[HSE06] anti-K2NiF4-type Ca4Bi2O: calculated energy gap = 1.5 eV
[CHGNet 0.3.0 (machine-learned potential)] tetragonal SrCuTeF in P4/nmm, No. 129, +1.2% [100] uniaxial strain: E(ε) − E(0) = 0.386 meV atom⁻¹, uniaxial tensile stress (negative in compression) = 0.485 GPa
[PBEsol] orthorhombic VRuO4 in Cmmm, No. 65: softest optical mode frequency at q = 0 (negative if unstable) = -401.1 cm⁻¹
[r2SCAN] tetragonal Ta2W2Ru in I4/mmm, No. 139 (remark: without LO-TO splitting): top zone-centre optical mode = 207 cm⁻¹
[HSE06] trigonal GaAl5SbAs5 in P3m1, No. 156, -3% equibiaxial strain in (0001): length of lattice vector a = 3.942 Å, c lattice constant = 20.37 Å, mass density = 4.246 g cm⁻³, mean nearest-neighbour distance = 2.443 Å, min. Ga–1NN distance = 2.435 Å, distance from Ga to its farthest first-shell neighbor = 2.460 Å
[SevenNet-0+D3(BJ) (machine-learned potential)] trigonal Zr2SnS5Se in P3m1, No. 156 (remark: without LO-TO splitting): top zone-centre optical mode = 329 cm⁻¹
[MACE-MPA-0 (machine-learned potential)] monoclinic Ag2CdGeTeSe3 in Cm, No. 8: shear modulus (VRH average) = 11.67 GPa, polycrystalline Young's modulus (Hill) = 31.85 GPa, maximum zone-centre vibrational frequency of the computational cell = 219.8 cm⁻¹, alloy formation enthalpy from the I-42m parent compounds Ag2CdGeTe4 and Ag2CdGeSe4 = 2.570 meV atom⁻¹, isotropic Poisson ratio (VRH) = 0.365, speed of sound (longitudinal, polycrystalline) = 3.159 km/s
[PBEsol] hexagonal YScCTe in P-6m2, No. 187: K_0 = 100 GPa
[HSE06] rhombohedral InGa2Te2 in R3m, No. 160: formation energy per atom = -0.2 eV/atom
[HSE06] orthorhombic Al2Ga2SbAs3 in Pmm2, No. 25, +0.75% equibiaxial strain in (001): calculated minimum direct energy gap = 1.315 eV, E(ε) − E(0) = 0.949 meV atom⁻¹, average in-plane stress (σ_xx + σ_yy)/2 (tensile > 0) = 0.824 GPa
[r2SCAN] orthorhombic Mg2LiCuV2O8 in Amm2, No. 38 (remark: doubtful): directionally averaged hole effective mass (harmonic mean) = 2.695 m_0
[TASK] r-BN in R3m, at 1.5 GPa: calculated energy gap = 5.6 eV [experiment: BN (3-layer polytype, R3m) at ambient pressure: optical gap = 5.95 eV (8 K, micro-photoluminescence)]
[PET-OMat-S (machine-learned potential)] monoclinic La2Al2Se3S in Pm, No. 6 (remark: doubtful: the cell and its end members may not have kept one structure): alloy formation enthalpy from the Pmn21 parent compounds LaAlSe2 and LaAlS2 = 7.568 meV atom⁻¹
[PBEsol] trigonal RuCo3Ni2 in P3m1, No. 156: mean atomic volume = 11 Å^3/atom
[PBEsol] cubic Ba2TlTaO6 in Fm-3m, No. 225: mean atomic volume = 15 Å^3/atom
[HSE06] Ti2Ge in I4/mcm, on the lattice of Hf2Ge: average DOS within approximately ±0.2 eV of the Fermi level = 0.461 states/eV per atom
[r2SCAN] BeMgCd2Te4 in P-42m, -0.8% biaxial strain in the (001) plane: mean atomic volume = 31 Å^3/atom
[PBEsol] Na2YBiTe3Se in Pm, -1% biaxial strain in the (010) plane: mean atomic volume = 30 Å^3/atom
[PET-OMat-S (machine-learned potential)] orthorhombic Cs2VI3F in Immm, No. 71, +2% [010] uniaxial strain (remark: without LO-TO splitting): top zone-centre optical mode = 284 cm⁻¹
[r2SCAN+SOC] monoclinic MoGeSi in C2/c, No. 15: average DOS within approximately ±0.2 eV of the Fermi level = 0.240 states/eV per atom
[r2SCAN+D3(BJ)] monoclinic tin sesquioxide (Sn2O3) in C2/m, No. 12, (001) plane strained biaxially by +2%, remaining dimensions unchanged: E(ε) − E(0) = 5.727 meV atom⁻¹, average in-plane stress (σ_xx + σ_yy)/2 (tensile > 0) = 2.749 GPa
[LDA] cubic ZrFeRhGa in F-43m, No. 216, P = 9 GPa: average DOS within approximately ±0.2 eV of the Fermi level = 0.159 states/eV per atom, mean Fermi velocity ⟨v_F⟩ = 3.016 10⁵ m/s
[HSE06] VMnAl2 in F-43m: calculated minimum direct energy gap = 0.669 eV
[MACE-MPA-0 (machine-learned potential)] trigonal SrGdAu2Ga2 in P-3m1, No. 164: shear modulus (VRH average) = 28.29 GPa, polycrystalline Young's modulus (Hill) = 72.10 GPa, elastic stiffness coefficient c11 = 115.0 GPa, elastic stiffness coefficient c12 = 46.76 GPa, elastic stiffness coefficient c13 = 30.52 GPa, elastic stiffness coefficient c33 = 62.35 GPa
[r2SCAN] tetragonal Ba2TaSnO6 in P4/mmm, No. 123, +0.75% [110] uniaxial strain: softest optical mode frequency at q = 0 (negative if unstable) = 53.34 cm⁻¹
[PBEsol] monoclinic tricalcium tungstate (Ca3WO6) in P21/c, No. 14, +2.4% equibiaxial strain in (100): softest optical mode frequency at q = 0 (negative if unstable) = 71.17 cm⁻¹
[HSE06] cubic MnCu2Ga in Fm-3m, No. 225: K_0 = 105 GPa
[PBEsol] tetragonal AgInGa4S4Se4 in P-42m, No. 111 (remark: doubtful): average ε_∞ = 7.947, direction-averaged n(0) = 2.819
[G0W0+BSE] monoclinic scandium tantalate (ScTaO4) in P21/c, No. 14: binding energy E_b of the lowest-energy direct exciton = 0.474 eV, n_BSE(589 nm) = 2.207
[HSE06] monoclinic YGaSe2 in Pm, No. 6: calculated energy gap = 0.9 eV
[LAK] anatase-type SnO2 in I41/amd: calculated energy gap = 2.5 eV [experiment: SnO2 (rutile, P42/mnm): band gap = 3.7 eV]
[r2SCAN] trigonal NiRhAl2 in P3m1, No. 156: ρ_c (phonon-limited, 300 K) = 29.34 μΩ-cm, mean free path of electrons at 300 K = 6.954 nm